half-Heusler HfCoSb (F-43m): theory against experiment

### Lattice constant a
| source | value | notes |
|---|---|---|
| LAK | 6.109 Å | calculated |
| r2SCAN+rVV10 | 6.009 Å | calculated |
| GGA-PBE | 6.071 Å | calculated |
| HSE | 6.008 Å | calculated |
| PBE0 | 6.007 Å | calculated |
| OFR2 | 6 Å | calculated |
| revPBE+D3 | 5.984 Å | calculated |
| HSE06+D3 | 5.926 Å | calculated |
| HSEsol | 5.959 Å | calculated |
| PBE+U | 6.065 Å | calculated |
| r2SCAN0 | 5.985 Å | calculated |
| LDA | 5.941 Å | calculated |
| r²SCAN | 6.021 Å | calculated |
| GGA-PBEsol | 5.994 Å | calculated |
| lab | 6.038 Å | - |
| lab | 6.04 Å | - |

### Lattice thermal conductivity at 300 K
| source | value | notes |
|---|---|---|
| Boltzmann equation in the hybrid HSE06, by the Boltzmann equation in HSE06 | 23.39 W/(m K) | calculated |
| Boltzmann equation in r2SCAN | 22.3 W/(m K) | calculated |
| r²SCAN | 22 W/(m K) | calculated |
| lab | 12 W/(m K) | thermal conductivity, half-Heusler, 298 K |
| lab | 11.9 W/(m K) | thermal conductivity, less the electrons' share |
| lab | 17 W/(m K) | thermal conductivity, 300 K |
| lab | 15 W/(m K) | thermal conductivity, half-Heusler, 323 K, undoped |

### Transverse speed of sound
| source | value | notes |
|---|---|---|
| r²SCAN | 2.9 km/s | calculated |
| lab | 2.709 km/s | half-Heusler, ceramic |
| lab | 2.721 km/s | - |

### Young's modulus
| source | value | notes |
|---|---|---|
| OFR2 | 227 GPa | calculated |
| PBE+D3 | 225 GPa | calculated |
| GGA-PBE | 207 GPa | calculated |
| r²SCAN | 229 GPa | calculated |
| GGA-PBEsol | 226 GPa | calculated |
| vdW-DF3-opt2 | 214 GPa | calculated |
| revPBE+D3 | 234 GPa | calculated |
| r2SCANh | 239 GPa | calculated |
| B3LYP | 208 GPa | calculated |
| LAK | 220 GPa | calculated |
| LDA | 237 GPa | calculated |
| HSE | 237 GPa | calculated |
| vdW-DF-cx | 223 GPa | calculated |
| PBE0 | 240 GPa | calculated |
| lab | 192 GPa | sound velocities |

### Longitudinal speed of sound
| source | value | notes |
|---|---|---|
| r²SCAN | 5.03 km/s | calculated |
| lab | 4.703 km/s | half-Heusler, ceramic |

### Debye temperature
| source | value | notes |
|---|---|---|
| r²SCAN | 364 K | calculated |
| lab | 340 K | polycrystal, from elastic constants, from speeds of sound |
| lab | 341 K | from elastic constants, from measured speeds of sound |